Computed values

- orthorhombic Al2GaInN4 in Amm2, -0.5% biaxial strain in the (001) plane: PBEsol energy difference ΔE with respect to the unstrained lattice 0.486 meV atom⁻¹, mean biaxial stress (tension positive) -1.146 GPa
- baddeleyite-type NbNO in P21/c: r2SCAN lowest q = 0 optical phonon frequency ν_opt (minus sign if imaginary) 152.1 cm^-1, orientation-averaged phonon thermal conductivity at 300 K 20.03 W/m-K, mean phonon thermal conductivity κph at 300 K, excluding phonon-isotope scattering 20.05 W/m-K
- CoSb2 in I4/mcm: PBEsol+DMFT largest long-lived d-shell local moment in the paramagnetic state 0.254 Bohr magnetons, instantaneous d-shell moment (maximum over sites) 1.412 Bohr magnetons, m*/m_band 1.380
- chalcopyrite InAgTe2, -0.8% biaxial strain in the (100) plane: MACE-MPA-0 (machine-learned potential) (remark: without LO-TO splitting) top zone-centre optical mode 154 cm^-1; vs experimental value: unstrained InAgTe2 (I-42d): highest zone-centre phonon = 168 cm⁻¹ (far-infrared reflectivity)